According to DFT-PBEsol, Ga₅AlN₆ (gallium aluminum nitride) [Cmmm, No. 65] (under biaxial strain of -1% in the (001) plane) has a min. optical phonon freq. at Γ (imag. as negative) of 145.7 cm⁻¹, a ⟨ε∞⟩ of 7.516 and a n∞ (orientational average) of 2.741.
At the DFT-r2SCAN level, Ga₂AlNAs₂ [I4̄m2, No. 119] (at a pressure of 10 GPa) shows a min. optical phonon freq. at Γ (imag. as negative) of 73.63 cm⁻¹.
At the r2SCAN+SOC level, Cu3Au-type Pt₃Sn (under biaxial strain of +1% in the (001) plane) shows a N(E) within ~0.2 eV of EF of 0.322 states/eV per atom, an average vF of 2.651 10⁵ m/s, an elastic strain energy of 2.310 meV per atom and a ⟨σ∥⟩ (tension positive) of 2.257 GPa.
According to r2SCAN+rVV10+SOC, Zn₂Hg₄STe₅ [P3m1, No. 156] has a ΔEf of -0.30 eV per atom.
According to HSE06+D3, CH₄ [I4̄3m, No. 217] (at a pressure of 1.5 GPa) has a theoretical bandgap energy of 9.79 eV.
Measurements on CuSbS2 (orthorhombic chalcostibite, Pnma) find a highest zone-centre phonon of 332 cm⁻¹ (film, Raman spectroscopy). At the DFT-r2SCAN level, chalcostibite CuSbS₂ (uniaxial strain ε = -0.8% along [010]) (remark: without LO-TO splitting) shows a top zone-centre optical mode of 343 cm⁻¹.
According to DD-RSH-CAM, scheelite-type SrMoO4 [I41/a] (+3% biaxial strain in the (100) plane) has a theoretical bandgap energy of 7.09 eV.
At the MACE-MPA-0+D3(BJ) (machine-learned potential) level, CdHgZn5O7 [R3m] shows a bulk modulus of 115 GPa.
At the HSE06+D3(BJ) level, Sn₄SSe₇ [P3m1, No. 156] (in the Pt₄SSe₇ lattice) (remark: doubtful) shows a theoretical minimum direct band gap of 0.736 eV.
At the DFT-PBEsol level, NaDyS₂ (sodium dysprosium sulfide) [R3̄m, No. 166] (under biaxial strain of -1% in the (112̄0) plane) shows a N(E) within ~0.2 eV of EF of 1.469 states/eV per atom, an average vF of 0.462 10⁵ m/s, a spin polarization near EF of -100 %, a largest single-site spin moment (m_max) of 4.821 μB, an elastic strain energy of 1.364 meV per atom and a ⟨σ∥⟩ (tension positive) of -1.018 GPa.
At the DFT-r2SCAN level, Ga5AlP4Bi2 [Pmm2] shows a cell volume per atom of 23.7 A^3/atom.
According to PET-MAD-S 1.6 (machine-learned potential), Pb₂SeTe [Pmm2, No. 25] has a min. optical phonon freq. at Γ (imag. as negative) of -44.52 cm⁻¹.
At the DFT-r2SCAN level, RuRhPbO₆ (ruthenium rhodium lead oxide) [P312, No. 149] (at a pressure of 8 GPa) shows a cell volume per atom of 11.4 A^3/atom.
According to optB88-vdW, C11b Cr2Al [I4/mmm] (+0.8% biaxial strain in the (110) plane) has a N(E) within ~0.2 eV of EF of 0.867 states/eV per atom, an average vF of 2.708 10⁵ m/s, an elastic strain energy of 1.721 meV per atom and a ⟨σ∥⟩ (tension positive) of 2.826 GPa.
At the SevenNet-l3i5 (machine-learned potential) level, AuCoS₂ (gold cobalt sulfide) [R3̄m, No. 166] shows a min. optical phonon freq. at Γ (imag. as negative) of 77.70 cm⁻¹.
At the DFT-r2SCAN level, AgCr4NiS8 [F-43m] (on the lattice of AgCr4NiSe8) (remark: doubtful: the run may have ended in a false, metastable or unconverged electronic or spin state; without LO-TO splitting) shows a top zone-centre optical mode of 350 cm⁻¹.